Computed values

At the DFT (PBEsol) level, CaPt5 in P6/mmm shows a DOS near EF (about ±0.2 eV) of 0.598 states/eV per atom, a free-carrier plasma energy averaged over all directions of 5.041 eV, a ħω_p,ab of 4.658 eV, a bare c-axis plasma frequency ωp,c of 5.729 eV, a directionally averaged resistivity–mean free path product of 11.66 10⁻¹⁶ Ω m² and an in-plane ρλ product of 14.27 10⁻¹⁶ Ω m².
At the PBEsol+D3(BJ)+SOC level, wurtzite ZnTe in #186 (at 3 GPa) shows a calculated Eg of 1.2 eV. In the lab, ZnTe (P63mc) shows a band gap of 2.3 eV (nanostructure, micro-photoluminescence of single nanowires at room temperature).
According to rSCAN, marcasite-type RuAs2 in Pnnm has a mean atomic volume of 17 A^3/atom. In the lab, it shows a volume of 16.61 Å³/atom (diffraction).
According to DFT (PBEsol), Ca1 Ga1 H1 Si1 in #156 has a mean atomic volume of 16 A^3/atom. In experiments on it, the volume is 17.26 Å³/atom (diffraction).
According to GW (G₀W₀@PBEsol), Pd1 Si1 Zr1 in #216 has a calculated Eg of 1.0 eV.
According to DFT (PBEsol), Al1 Ru2 Ti1 in #123 (remark: without LO-TO splitting) has an ω_max(Γ) of 369 cm^-1.
According to DFT (PBE), zinc-blende GaAs in F-43m (+3% biaxial strain in the (111) plane, other dimensions held) has a strain energy Es of 17.67 meV/atom and a mean in-plane stress (negative in compression) of 3.893 GPa.
At the DFT (PBEsol) level, zinc-blende AlP (-2% uniaxial strain along [001]) shows a lowest optical phonon frequency at Γ (imaginary shown as negative) of 433.9 cm^-1, an orientation-averaged phonon thermal conductivity at 300 K of 84.77 W/m·K, a κL perpendicular to c at 300 K of 86.70 W/m·K, a phonon thermal conductivity along the c-axis at 300 K of 80.91 W/m·K and a mean phonon thermal conductivity κph at 300 K, excluding phonon-isotope scattering of 84.77 W/m·K. In the lab, unstrained AlP (zincblende, F-43m) shows a thermal conductivity of 90 W/(m K) (298 K) and a thermal conductivity of 0.9 W/(cm K).
At the DFT (PBEsol) level, zinc-blende CdTe in #216 (at 1 GPa) shows an a-axis lattice constant of 6.444 Å, a theoretical density of 5.957 g/cc, a mean nearest-neighbour distance of 2.790 Å, a smallest first-neighbour distance of tellurium of 2.790 Å, a longest Te bond length in the first coordination shell of 2.790 Å and a relative volume change of -2.233 %. In the lab, CdTe (F-43m) at ambient pressure shows a = 6.47 Å and a density of 5.86 g/cm³ (300 K).
According to MACE-MPA-0 (machine-learned potential), Ir2Sb in Fm-3m has an E_form of 0.2 eV per atom.
At the vdW-DF2 level, LiGa in Fd-3m (-3% biaxial strain in the (001) plane) shows an average band velocity magnitude at EF of 6.592 10⁵ m/s, a strain energy Es of 3.017 meV/atom and a mean in-plane stress (negative in compression) of -0.947 GPa.
According to r2SCAN meta-GGA, Mo1 N1 Ru1 in #129 (on the lattice of TaRuN) has a ρ0λ along c of 18.56 10⁻¹⁶ Ω m².